Sn4SSeTe2 [Pm] | r²SCAN+rVV10 | formation energy from the elements: -0.37 eV/atom
Ta5Mo2 [R-3m] | PET-OMat-S (machine-learned potential) (remark: without LO-TO splitting) | maximum zone-center phonon frequency (no LO-TO splitting): 210 1/cm
Cd2Zn3S2Se3 [R3m] | SOGGA | V/N: 23.1 Å3/atom
Sc2HfAg [P4/mmm] | HSE06 | average DOS within approximately ±0.2 eV of the Fermi level: 0.836 states/eV per atom | mean Fermi speed: 3.314 10⁵ m/s | modulus of rigidity (Hill average): 39.02 GPa | modulus of elasticity (Hill average): 100.4 GPa | elastic stiffness constant C11: 142.9 GPa | elastic stiffness constant C12: 35.23 GPa
MgRuSn [Pmmm] | HISS | transverse elastic wave velocity in the polycrystal: 2.962 km s⁻¹ | elastic Debye temperature θ_D: 361.9 K
CsKRb2Mg4P4 [I4mm], +1% biaxial strain in the (100) plane | PBEsol | strain energy: 0.992 meV/atom | half-trace of the in-plane stress tensor (compression negative): 0.586 GPa
CaAgSb [F-43m] | r2SCAN | calculated E_g: 0.33 eV
Hf2V2CN2 [Imm2], on the lattice of Hf2Nb2CN2 | HSE06 | calculated E_g: 0.00 eV
In3CuCl4 [I-42m] | PBEsol | formation energy from the elements: -0.59 eV/atom
Sn3SSe5 [P3m1], on the lattice of Pt3SSe5 | HSE06+D3(BJ) (remark: doubtful: it relaxed to a cell whose proportions differ from the given one's by over 8%) | calculated E_g: 0.00 eV; vs experiment: unstrained Sn3SSe5 (alloy, P-3m1): optical gap 1.41 eV (300 K, piezoreflectance)
Sr3Sc2Au2O5Se2 [I4/mmm] | r2SCAN (remark: without LO-TO splitting) | maximum zone-center phonon frequency (no LO-TO splitting): 752 1/cm
Pb3MgPtTe5 [R3m] | r2SCAN | mass per unit volume: 8.206 g/cm³ | average nearest-neighbor distance ⟨d_NN⟩: 3.016 angstrom | cell length a: 4.315 angstrom | unit cell dimension c: 55.69 angstrom | ⟨d_NN⟩ (Pt site, 6-fold coordination): 2.815 angstrom